Calculated properties

Within PBE, the (100) surface of TaMo (No. 65) (11.2 Å film) (remark: doubtful: it includes the strain energy of another functional's geometry) is found to have a surface energy σ of 3.24 J/m^2.

The (001) surface of orthorhombic perovskite SZO (No. 62) (8.6 Å film) was studied in r2SCAN, where its EA equals 1.97 eV.

Sb_Sn in TiSnS₃Se (No. 156) (1 in 4) was studied in PBE+D3(BJ), where its lattice parameter a equals 3.561 Å, its lattice parameter c equals 11.67 Å, its doped-site bond distance d_avg, averaged over the 6 nearest neighbours equals 2.594 Å and its change in cell volume per atom equals 0.383 %.

HgReO3 (Pm-3m) was studied in r2SCAN, where its Voigt-Reuss-Hill Poisson ratio ν_VRH equals 0.353, its longitudinal sound speed in the polycrystalline material equals 5.331 km s⁻¹, its S-wave velocity of the polycrystalline material equals 2.539 km s⁻¹ and its Debye characteristic temperature from elastic data equals 371.6 K.

The (010) surface of YSc₂InAlN₅ (No. 44) (9.2 Å film) was studied in r2SCAN, where its surface energy σ equals 1.01 J/m^2.

The (010) surface of Fe₂CoNi (No. 8) (5.0 Å film) was studied in EAM (force field), where its surface energy σ equals 1.93 J/m^2.

Within PBE, SrPbHfTiO₆ (No. 47) is found to have a mean atomic volume of 13.3 Å³ per atom.

Nb substituting for Ti in BaSrTi2O6 (Amm2) (1 in 8) was studied in r2SCAN (remark: doubtful), where its substitution energy E_sub equals 1.20 eV.

Within MACE-MPA-0 (machine-learned potential), the (110) surface of L21 TiCo₂Mn (6.2 Å film) is found to have a surface energy σ of 2.01 J/m^2.

Within r2SCAN, the (112̄0) surface of GeSi₃C₃Sn (No. 160) (6.7 Å film) is found to have a VBM depth below vacuum of 4.71 eV.

Within r2SCAN+rVV10, HfCoSi (No. 216) is found to have a theoretical band-gap energy of 0.00 eV.

The (112̄0) surface of Hg₂PBr (No. 160) (8.6 Å film) was studied in PBE (remark: doubtful: it includes the strain energy of another functional's geometry), where its surface energy σ equals 0.02 J/m^2.

Within PBE, GeSiN₂O (No. 8) is found to have a heat of formation of -1.08 eV atom⁻¹.

Va_S⁰ in WHfS₂Te₂ (No. 187) (24-atom cell) was studied in rev-vdW-DF2, where its mean outward displacement of first-shell atoms from the defect site equals 0.271 Å and its maximum displacement of a host atom from its unrelaxed position equals 0.963 Å.

Within HSEsol, Al6As5P (P31m) is found to have a theoretical band-gap energy of 2.37 eV.

Within LDA, a (001) film of PtNi₂ (about 12 Å thick ({110} on the underlying cubic axes), with Pd for the outermost Ni) is found to have a work function φ of 5.29 eV.

Within PBE, a (10-11) film of Sb (about 11 Å thick) is found to have a lattice parameter a of 4.380 Å, a b-axis lattice constant of 8.092 Å, a nearest-neighbor distance averaged over all atoms of 2.968 Å and a vertical height h between the lowest and highest atoms of 8.948 Å.

Within PBE, the (0001) surface of C40 tantalum digermanide (6.7 Å film) is found to have a work function φ of 4.17 eV.

Within BLYP, the (10-11) surface of corundum-type Ti2O3 (R-3c) (4.2 Å film) (remark: doubtful: it includes the strain energy of another functional's geometry) is found to have a surface energy σ of 1.24 J/m^2.

A sheet of FeCoTe₂ (under +0.75% of biaxial strain in its plane) was studied in PBEsol (remark: doubtful), where its lattice parameter a equals 3.791 Å and its vertical height h between the lowest and highest atoms equals 3.148 Å.

Within PBEsol, the (112̄0) surface of ordered Cs₀.₅K₀.₅Br (No. 166) (9.9 Å film) is found to have an EA of 1.69 eV.

Within PBE, P substituting for C in Zr2CS MAX phase (P63/mmc) (1 in 8) is found to have a substitution energy E_sub of 0.30 eV.

Within LDA, the (110) surface of chalcopyrite AgGaS2 (I-42d) (6.1 Å film) (remark: doubtful: it includes the strain energy of another functional's geometry) is found to have a surface energy σ of 0.57 J/m^2.

C substituting for N in gamma-Ge3N4 (Fd-3m) (1 in 16) was studied in PBEsol (remark: doubtful), where its M_tot per cell equals 0.500 μB and its maximum local spin moment equals 0.128 μB.

Within SCAN, V substituting for Mn in RbMnSb (P4/nmm) (under -1.5% of biaxial strain in the (001) plane (on the ordered crystal's own axes), 1 in 8) is found to have a M_tot per cell of 2 μB and a maximum local spin moment of 4.095 μB.

Au_Pt in AgPtCu (No. 156) (25% Au) was studied in revPBE, where its mean density of states in a window of roughly ±0.4 eV centred on E_F equals 0.417 states/eV per atom.

Au_Cd in ordered Cd₀.₅Zn₀.₅S (No. 115) (1 in 8) was studied in r2SCAN, where its substitution energy E_sub equals 2.60 eV.

Within PBEsol, Nb_Ti in titania (TiO₂) (No. 62) (1 in 8) is found to have a lattice parameter a of 6.020 Å, a b-axis lattice constant of 3.806 Å, a lattice parameter c of 8.871 Å, a doped-site bond distance d_avg, averaged over the 5 nearest neighbours of 1.923 Å and a change in cell volume per atom of 2.717 %.

The (101̄0) surface of L11 NiCu (4.3 Å film) was studied in PBEsol, where its surface energy σ equals 2.28 J/m^2.

Measurements on WMoS2Se2 (alloy, P63/mmc) find an optical gap of 1.74 eV (nanostructure, UV-Vis absorbance). WMoS₂Se₂ (No. 8) was studied in PBE+D3(BJ), where its theoretical E_g (direct) equals 1.365 eV.

TiPtSe₄ (No. 164) was studied in PBE+D3(BJ), where its lattice parameter a equals 3.638 Å and its lattice parameter c equals 10.83 Å.

The (110) surface of galena (PbS) (Fm-3m) (10.6 Å film) was studied in PET-OMat-S (machine-learned potential), where its surface energy σ equals 0.47 J/m^2.